DFT results

rhombohedral CdNiO2 (R-3m) was studied in BLYP, where its net magnetization equals 0.5 Bohr magnetons per atom. cubic silicon(IV) oxide (Fd-3m) (+3.6% [001] uniaxial strain) was studied in PBE+D3(BJ), where its effective mass of electrons equals 0.59 mₑ. Experimentally, SiO2 (amorphous) has an electron mass of 0.5 m_e (film, tunnelling effective mass, thermally grown thin oxide, Fowler-Nordheim tunnelling). orthorhombic MnRu3Pt2Pd2 (Pmmm) was studied in MACE-MPA-0 (machine-learned potential) (remark: not the ground state; without LO-TO splitting), where its highest optical phonon frequency at Γ equals 194 cm^-1. monoclinic HfZrV4N6 (C2/m) was studied in PET-OMat-S (machine-learned potential), where its atomic volume equals 10 Å³ per atom. Within GGA-PBE, a sheet of MgP2SnS6 is found to have an electron affinity (EA) of 3.9 eV. Within GGA-PBEsol, rhombohedral BaB2ZrO6 (R-3) ((0001) biaxial strain, ε∥ = -3%, ε⊥ = 0) (remark: doubtful) is found to have a harmonic mean of the directional hole effective masses of 7.951 mₑ and a strain energy per atom of 25.25 meV atom⁻¹. monoclinic Au2PdIn3Sn6 (Cm) was studied in GGA-PBEsol, where its calculated density equals 8.664 g/cm^3, its mean nearest-neighbour (NN) spacing equals 2.801 angstrom, its lattice parameter a equals 23.66 angstrom, its lattice parameter b equals 4.346 angstrom, its cell length c equals 5.805 angstrom and its lattice angle β of the conventional cell equals 90.44 °. Within DFT-LDA, tetragonal CdSn3S4 (P4mm) is found to have an atomic volume of 23 Å³ per atom. Within GGA-PBEsol, tetragonal FePt2Li (P4/mmm) (remark: not the ground state) is found to have a net magnetization of 1.0 Bohr magnetons per atom. Within r2SCAN meta-GGA, monoclinic SiGe2N4 (P2_1/m) ((001) plane strained biaxially by +0.5%) is found to have a longest N bond length in the first coordination shell of 1.856 angstrom and an out-of-plane strain ε⊥ for the (001) orientation of -0.379 %. trigonal Ge3S2Se (P-3m1) was studied in r2SCAN meta-GGA, where its atomic volume equals 20 Å³ per atom. orthorhombic ScZrCo2In (Cmmm) (P = 2.5 GPa) was studied in DFT-LDA, where its lattice parameter a equals 9.629 angstrom, its lattice parameter b equals 9.901 angstrom, its cell length c equals 3.266 angstrom, its calculated density equals 7.868 g/cm^3, its mean nearest-neighbour (NN) spacing equals 2.532 angstrom and its shortest bond length from Co to its first coordination sphere equals 2.335 angstrom. Within GGA-PBE, tetragonal Sn2SbTaO6 (I4/m) is found to have an atomic volume of 15 Å³ per atom. Within GGA-PBEsol, orthorhombic HfGeSi2O8 (Imm2) ((001) plane strained biaxially by -1%) is found to have a harmonic mean of the directional hole effective masses of 1.520 mₑ, a strain energy per atom of 2.661 meV atom⁻¹ and a mean in-plane normal stress in the tension-positive convention of -4.247 GPa. rhombohedral Ga2AlAs3 (R3) was studied in GGA-PBE, where its calculated bandgap energy equals 0.5 eV. AuBi2 (P6/mmm) was studied in GGA-PBEsol, where its N(E) within ~0.2 eV of EF equals 0.496 states/eV per atom and its average Fermi velocity equals 9.298 10⁵ m/s. rhombohedral Li2Mn3GaO8 (R-3m) (P = 16 GPa) was studied in HSE06 hybrid DFT, where its maximum site-projected spin moment equals 2.589 μB. trigonal Al8Te3Se3S2 (P3m1) was studied in PBE+D3(BJ), where its harmonic mean of the directional hole effective masses equals 0.324 mₑ. Within GGA-PBE, KYNb2O6 (P4/mmm) is found to have a calculated density of 5.218 g/cm^3, a mean nearest-neighbour (NN) spacing of 2.161 angstrom, a lattice parameter a of 4.045 angstrom, a cell length c of 7.970 angstrom and an average of the 6 shortest interatomic distances from the Nb site of 2.019 angstrom. Within GGA-PBEsol, wurtzite gallium mononitride (-2.4% [1-100] uniaxial strain) is found to have an atomic volume of 11 Å³ per atom. In the lab, unstrained GaN (P63mc) shows a volume of 11.52 Å³/atom (diffraction). Within GGA-PBEsol, trigonal MgCdZnO3 (P3m1) ((11-20) plane strained biaxially by -1%) is found to have an atomic volume of 11 Å³ per atom. Within GGA-PBEsol, tetragonal ThSbTe (P4/nmm) ((100) plane strained biaxially by -2%) is found to have an atomic volume of 28 Å³ per atom. tetragonal SrCaTiO4 (I4mm) ((001) plane strained biaxially by -3%) was studied in GGA-PBE, where its strain energy per atom equals 21.29 meV atom⁻¹ and its mean in-plane normal stress in the tension-positive convention equals -9.025 GPa. orthorhombic SbNbO4 (Cmmm) was studied in DFT-LDA, where its atomic volume equals 13 Å³ per atom. Measurements on SbNbO4 (Pna21) find a volume of 13.47 Å³/atom (diffraction).